Computed values

According to GGA-PBEsol, Zr3GeSi in Cmmm has a formation energy of -0.9 eV/atom. According to HSE06 hybrid DFT, MnAl$_{5}$ in #189 (remark: doubtful: it includes the strain energy of another functional's geometry) has a formation energy of 0.2 eV/atom. At the HSE06 hybrid DFT level, HfZn$_{2}$Ga$_{2}$ in #63 (remark: doubtful: it includes the strain energy of another functional's geometry) shows a formation energy of -0.3 eV/atom. According to SevenNet-0 (machine-learned potential), Cu$_{2}$GeS$_{3}$ in #36 has a formation energy of -0.3 eV/atom. When Cu2GeS3 (Cc) is measured, the formation enthalpy is -226 kJ/mol, or -0.39 eV/atom (298 K, EMF). According to PET-OMat-S (machine-learned potential), ordered CaS$_{0.8}$Se$_{0.2}$ in #12 has a formation energy of -2.1 eV/atom. At the rVV10 level, Y3Ni2Zn in P4/mmm (remark: doubtful: it includes the strain energy of another functional's geometry) shows a formation energy of -0.4 eV/atom. According to HSE06 hybrid DFT, Cu$_{3}$Al$_{4}$ in #160 (remark: doubtful: it includes the strain energy of another functional's geometry) has a formation energy of -0.1 eV/atom. According to MS-B86bl, MnPtGe in #187 (remark: doubtful: it includes the strain energy of another functional's geometry) has a formation energy of -0.5 eV/atom. According to r²SCAN+rVV10, La$_{2}$Y$_{2}$PtCu$_{3}$ in #25 has a formation energy of -0.5 eV/atom. At the r2SCAN meta-GGA level, Ga4AlN3P2 in C2 (remark: doubtful: it includes the strain energy of another functional's geometry) shows a formation energy of -0.6 eV/atom. At the r2SCAN meta-GGA level, Au3Cu in Pmmn shows a formation energy of 0.0 eV/atom. Experimentally, Au3Cu (phase not stated) has a formation enthalpy of -16.1 kJ/mol, or -0.0417 eV/atom (298 K). At the r2SCAN meta-GGA level, Ba2Zn in I4/mmm shows a formation energy of -0.1 eV/atom. According to HSE06 hybrid DFT, GeSiN$_{2}$O in #9 has a formation energy of -1.2 eV/atom. According to vdW-DF3-opt1, TaNb4V2N7 in P-6m2 has a formation energy of -1.4 eV/atom. According to GGA-PBEsol, Y2Lu2S3O4 in Amm2 has a formation energy of -3.0 eV/atom. At the GGA-PBEsol level, MgV$_{2}$Ir$_{3}$ in #123 shows a formation energy of -0.5 eV/atom. At the HSE06 hybrid DFT level, Sc$_{3}$Au$_{2}$Al$_{3}$Zn in #8 (remark: doubtful: it includes the strain energy of another functional's geometry) shows a formation energy of -0.7 eV/atom. According to PET-OMat-S (machine-learned potential), Sc6GeSe2S3 in C2/m has a formation energy of -1.6 eV/atom. At the SevenNet-l3i5 (machine-learned potential) level, V$_{4}$AlC$_{2}$P in #187 shows a formation energy of -0.6 eV/atom. At the AM05 level, monoclinic AlNbO$_{4}$ in #12 (remark: doubtful: it includes the strain energy of another functional's geometry) shows a formation energy of -2.9 eV/atom. At the MS-PBEl level, YAgSe$_{2}$ in #164 (remark: doubtful: it includes the strain energy of another functional's geometry) shows a formation energy of -1.2 eV/atom. According to GGA-PBEsol, Ca2Cu2PAs in P-6m2 has a formation energy of -0.9 eV/atom. At the HSE06 hybrid DFT level, Y$_{2}$Cu$_{2}$O$_{2}$SeS in #74 shows a formation energy of -2.2 eV/atom. According to PET-OMAD-S (machine-learned potential), Sc2Pd2Sn in P4/mbm has a formation energy of -0.9 eV/atom. According to r²SCAN+D3(BJ), PtPdSe4 in C2/m has a formation energy of -0.4 eV/atom. At the GGA-PBEsol level, In$_{2}$GaAl$_{2}$As$_{5}$ in #12 shows a formation energy of -0.1 eV/atom. At the GGA-PBEsol level, LaPdAuGe$_{2}$ in #129 shows a formation energy of -0.8 eV/atom. According to PBEsol+D3(BJ), LiCl in #194 (remark: doubtful: it includes the strain energy of another functional's geometry) has a formation energy of -2.0 eV/atom. As measured, LiCl (Fm-3m) has a formation enthalpy of -408.3 kJ/mol (at 298 K). According to HSE06 hybrid DFT, TaWSi$_{4}$ in #123 (remark: doubtful: it includes the strain energy of another functional's geometry) has a formation energy of -0.4 eV/atom. According to N12, CrIrCo$_{2}$ in #63 (remark: doubtful: it includes the strain energy of another functional's geometry) has a formation energy of -0.1 eV/atom. At the MACE-MPA-0 (machine-learned potential) level, ZnInAl10 in C2/m shows a formation energy of 0.1 eV/atom. According to GGA-PBEsol, Zr5Ta3C4 in Cm has a formation energy of -0.6 eV/atom.